Calculated properties

Task: estimate the r²SCAN result for a sheet of ordered W0.5Mo0.5Te2 (uniaxial strain of +2% parallel to the shortest primitive vector).
Answer: ionisation energy 4.85 eV

Experimentally, GaNi3 (Pm-3m) has a C12 of 123.2 GPa (rectangular parallelepiped resonance) and a C44 of 107.5 GPa (rectangular parallelepiped resonance).
Q: What does PBEsol give for L12 GaNi3?
A: The elastic modulus C12 is 175.3 GPa, the elastic modulus C44 is 128.5 GPa and the max. atomic spin moment m_s is 0.258 μ_B.

Task: estimate the PET-MAD-S 1.6 (machine-learned potential) result for trigonal Ga3NPAs (P3m1).
Answer: lowest ω_opt(Γ) (< 0 if imaginary) 67.51 cm-1

Q: What does optB88-vdW give for Cd2AsBr (R3m)?
A: The formation energy per atom is -0.43 eV/atom.

Q: What does PBE0 give for orthorhombic SnTiPb2O6 (Amm2)?
A: The computed bandgap is 4.13 eV.

Task: estimate the PBEsol result for orthorhombic carbon dioxide (CO2) (Ima2) (-1% biaxial strain parallel to (010)).
Answer: d_max from C to its first coordination shell 1.403 Å and out-of-plane strain normal to (010) 1.322 %

Task: estimate the PBEsol result for In2GaP2Bi (P3m1) (-1% biaxial strain in the (0001) plane).
Answer: average DOS within approximately ±0.2 eV of the Fermi level 0.049 states/eV per atom, strain energy 2.163 meV per atom and average in-plane stress (tensile positive) -1.236 GPa

Q: What does PBE give for monoclinic lutetium niobate (LuNbO4) (P2_1)?
A: The average electron effective mass is 2.07 m_0.

Q: What does rVV10 give for Ga2NBr (P3m1) (on the lattice of Ga2NI)?
A: The avg. NN distance r_NN is 2.315 Å and the d_avg (Br site to first-shell neighbours) is 3.154 Å.

Q: What does PBE give for rhombohedral ordered AlAs0.5Sb0.5 (R3m) (+1% biaxial strain parallel to (11-20))?
A: The volume per atom is 27.2 Å³ per atom.

Task: estimate the MACE-MPA-0 (machine-learned potential) result for monoclinic MgLi4 (C2/m) (-1.5% biaxial strain parallel to (001)).
Answer: strain energy 1.316 meV per atom and average in-plane stress (tensile positive) -0.693 GPa

Experiment gives InN (F-43m) a highest zone-centre phonon of 457 cm⁻¹ (film, Raman scattering).
Q: What does r²SCAN give for wurtzite indium nitride (P6_3mc) (+3% biaxial strain parallel to (0001)) (remark: without LO-TO splitting)?
A: The highest phonon wavenumber at q = 0 (without LO–TO splitting) is 545 cm-1.

Q: What does PBE give for Ti2NbN3 (Immm) (+2% biaxial strain in the (100) plane, other dimensions held)?
A: The avg. NN distance r_NN is 2.154 Å, the shortest N–X distance (X in the first shell) is 2.139 Å and the d_max from N to its first coordination shell is 2.224 Å.

Task: estimate the AM05 result for tetragonal Zr2Nb2N3 (I4/mmm) (+1.2% axial strain in the [110] direction).
Answer: average DOS within approximately ±0.2 eV of the Fermi level 0.464 states/eV per atom, strain energy 1.844 meV per atom and axial stress under uniaxial loading (tensile positive) 3.808 GPa

Q: What does AM05 give for monoclinic GeSn2N4 (P2_1/m) ([100]–[010] shear strain: +1.8%)?
A: The average electron effective mass is 0.14 m_0.

Q: What does PBEsol give for tetragonal ordered Cd0.5Zn0.5Te (P-4m2)?
A: The average electron effective mass is 0.07 m_0.